compound	space group	system	method	remark	result	measured
SnMn2S4	Cmmm, No. 65	-2.4% isotropic strain within the (001) plane	PET-OMat-S (machine-learned potential)	-	energy relative to the unstrained cell 7.021 meV/atom; mean in-plane stress, positive in tension -2.404 GPa	-
WNbGe2	Pmmm, No. 47	P = 3 GPa	revPBE	-	density of states within about 0.2 eV of the Fermi level 0.608 states/eV per atom; mean Fermi velocity 6.005 10⁵ m/s	-
ZnMgO2	P3m1, No. 156	P3m1 site ordering, fraction of unlike pairs = 17%	PBE	-	volume 12.3 Å³ per atom	-
Al3CuPt	P-3m1, No. 164	-	r2SCAN	-	volume 15.5 Å³ per atom	-
Zn2CdMgO4	Pm, No. 6	+0.8% isotropic strain within the (001) plane	PBE	-	longest distance from Zn to its first shell of neighbours 2.044 Å; strain normal to the (001) plane -0.875 %	-
Bi2La	Cmmm, No. 65	at the lattice parameters of LaSn2	PBE	-	density of states within about 0.2 eV of the Fermi level 0.437 states/eV per atom	-
Zn2MgO3	Cm, No. 8	under uniaxial strain of +1% in the [010] direction	HSE06@PBE	-	calculated smallest direct gap 3.136 eV	Zn2MgO3 (alloy, P63mc): band gap 3.99 eV (film, optical transmission)
In2SeS	-	two-dimensional structure	r2SCAN	without LO-TO splitting	top optical phonon 276 cm⁻¹	-
PbZrBa2O6	Fm-3m, No. 225	+1.5% biaxial (111) strain at constant perpendicular cell length	PBEsol	-	energy relative to the unstrained cell 6.207 meV/atom; mean in-plane stress, positive in tension 4.619 GPa	-
Ru3Ta	R-3m, No. 166	-	SCAN	-	density of states within about 0.4 eV of the Fermi level 1.048 states/eV per atom	-
Hg6S2SeTe3	Cm, No. 8	-2% isotropic strain within the (001) plane	Stillinger-Weber (force field)	-	energy relative to the unstrained cell 4.934 meV/atom; mean in-plane stress, positive in tension -1.338 GPa	-
MnFeTe2	P-3m1	+0.5% uniaxial strain along [0001]	PBE	doubtful	density of states within about 0.2 eV of the Fermi level 0.468 states/eV per atom; spin polarisation near the Fermi level 38.36 %	-
calcite-type GaBO3	R-3c	-	MACE-MPA-0 (machine-learned potential)	-	energy of formation -2.28 eV per atom	-
GaB2N2As	Cm	+2.4% biaxial strain in the (001) plane	LDA	-	longest distance from N to its first shell of neighbours 1.806 Å; strain normal to the (001) plane -1.467 %	-
CuAl	P-1, No. 2	-	PET-OMat-S (machine-learned potential)	-	volume 14.0 Å³ per atom	CuAl (C2/m): volume 14.03 Å³/atom (diffraction)
AlSc2P3	P-6m2, No. 187	at the lattice parameters of Sc2AlAs3	PBEsol	-	density of states within about 0.2 eV of the Fermi level 0.188 states/eV per atom	-